PBEsol+DMFT run on TiZr2Zn3 in P4/mmm finished: computed bandgap energy = 0.00 eV
PBEsol run on Zr2TaIn in P4/mmm (remark: without LO-TO splitting) finished: highest optical phonon frequency at Γ = 188 cm-1
HSE06 run on BaMgOS in P63mc finished: C13 = 38.88 GPa, C33 = 81.26 GPa, C44 = 28.05 GPa, Poisson's ratio νH in the Hill approximation = 0.303, longitudinal sound speed in the polycrystalline material = 4.841 km s⁻¹, speed of sound (shear waves, polycrystal) = 2.575 km s⁻¹
r2SCAN run on MgCdSn2P2As2 in P1, uniaxially strained by -1.5% along [100] (remark: without LO-TO splitting) finished: highest optical phonon frequency at Γ = 357 cm-1
PBEsol run on IrPt2Ni in Pmmm finished: mass density = 19.39 g/cm³, mean nearest-neighbor separation = 2.652 Å, lattice constant a = 2.716 Å, b-axis lattice constant = 3.778 Å, lattice parameter c = 5.348 Å, ⟨d⟩ from the Ni site to its 12 NNs = 2.680 Å
PET-OMat-S (machine-learned potential) run on hexagonal diamond Si in P63/mmc, -1.5% biaxial strain in the (0001) plane (remark: without LO-TO splitting) finished: highest optical phonon frequency at Γ = 517 cm-1 [experiment: unstrained Si (4-layer polytype, P63/mmc): highest zone-centre phonon 516 cm⁻¹ (powder, Raman at room temperature)]
MS-PBEl run on Zr2AuGa in Cmmm finished: density of states N(E) averaged over approximately EF ± 0.2 eV = 0.764 states/eV per atom, average vF = 4.462 10⁵ m/s
SevenNet-l3i5 (machine-learned potential) run on Hf4N2AsTe in P-6m2 finished: Hill-averaged shear modulus GH = 52.94 GPa, modulus of elasticity (Hill average) = 142.7 GPa, C11 = 225.4 GPa, C12 = 107.6 GPa, C13 = 128.0 GPa, C33 = 230.9 GPa
PET-MAD-S 1.6 (machine-learned potential) run on B4P2AsSb in R3m finished: formation energy from the elements = -0.10 eV per atom
r2SCAN run on MoN (molybdenum mononitride) in P63/mmc, uniaxially strained by -0.75% along [0001] finished: volume = 9.9 Å³ per atom [experiment: unstrained MoN (P63mc): volume 10.01 Å³/atom (diffraction)]
LDA run on B2 nickel monoaluminide in Pm-3m, uniaxially strained by +1% along [110] finished: frequency of the lowest Γ-point optical mode (negative values denote imaginary frequencies) = 298.7 cm-1
PBEsol run on NiWO4 (nickel tungstate) in P2/c, (100) in-plane biaxial strain of -3% (remark: not the ground state) finished: frequency of the lowest Γ-point optical mode (negative values denote imaginary frequencies) = 103.3 cm-1
optB88-vdW run on Ca2CuO3 (dicalcium cuprate) in Immm, (100) in-plane biaxial strain of +2% finished: computed bandgap energy = 0.00 eV [experiment: unstrained Ca2CuO3 (Immm): band gap 1.7 eV (electron spectroscopy)]
MACE-MPA-0 (machine-learned potential) run on K2NaAuO in P4/mmm (remark: without LO-TO splitting) finished: highest optical phonon frequency at Γ = 375 cm-1
r2SCAN run on zircon-type lutetium arsenate, P = 6 GPa (remark: doubtful: two programs disagree under PBEsol) finished: lattice constant a = 6.857 Å, lattice parameter c = 6.187 Å, mean nearest-neighbor separation = 1.765 Å, ⟨d⟩ from the As site to its 4 NNs = 1.676 Å [experiment: LuAsO4 (I41/amd) at ambient pressure: a = 6.949, c = 6.23 Å (diffraction)]
r2SCAN+D3(BJ) run on V4TeSe in Imma finished: mean interatomic distance between tellurium and its 5 nearest neighbouring atoms = 2.760 Å
HSE06 run on CsMg4PAs2 in P4/mmm, (100) in-plane biaxial strain of +1% (remark: without LO-TO splitting) finished: highest optical phonon frequency at Γ = 321 cm-1
HSEsol run on TbAgTe2 in P-421m, P = 1 GPa (remark: doubtful) finished: computed bandgap energy = 1.48 eV
LDA run on HfPd2P2 in P-3m1 finished: formation energy from the elements = -0.84 eV per atom
TM run on VIr2Zn in P4/mmm finished: formation energy from the elements = -0.40 eV per atom
HSE06 run on HgBe3Se4 in P-43m finished: frequency of the lowest Γ-point optical mode (negative values denote imaginary frequencies) = 65.91 cm-1
PBEsol run on chalcopyrite CuGaTe2 in I-42d, +3% uniaxial strain along [100], other dimensions held finished: frequency of the lowest Γ-point optical mode (negative values denote imaginary frequencies) = 57.91 cm-1
PET-MAD-S 1.6 (machine-learned potential) run on MoNb4N5 in P-6m2 finished: formation energy from the elements = -1.16 eV per atom
PBEsol+D3 run on trigonal silver dicyanamide finished: computed Eg (direct) = 3.318 eV
PBEsol run on SrScZn2Ga2 in P-3m1, constrained to the SrYZn2Ga2 lattice finished: mean nearest-neighbor separation = 2.774 Å, ⟨d⟩ from the Sc site to its 12 NNs = 2.939 Å
r2SCAN+SOC run on Ca2SnBi in P4/mmm finished: density of states N(E) averaged over approximately EF ± 0.4 eV = 0.394 states/eV per atom
PET-MAD-S 1.6 (machine-learned potential) run on YCu3Si2 in Cmmm (remark: without LO-TO splitting) finished: highest optical phonon frequency at Γ = 372 cm-1
PBEsol run on InGa3AlN5 in R3m, +0.8% biaxial strain in the (0001) plane finished: volume = 12.1 Å³ per atom
MS2 run on Zn3HgSSeTe2 in Cm (remark: doubtful: it includes the strain energy of another functional's geometry) finished: formation energy from the elements = -0.42 eV per atom
r2SCAN+rVV10 run on Ti3Fe2In in P4/mmm finished: density of states N(E) averaged over approximately EF ± 0.4 eV = 0.584 states/eV per atom
HSE06+D3 run on N3Cl in Cmc21, at 4 GPa finished: longest center-to-vertex distance in the Cl coordination polyhedron = 1.713 Å, (V − V0)/V0 = -22.42 %
r2SCAN run on AlAsO4 (aluminum arsenate) in F-43m finished: frequency of the lowest Γ-point optical mode (negative values denote imaginary frequencies) = -113.1 cm-1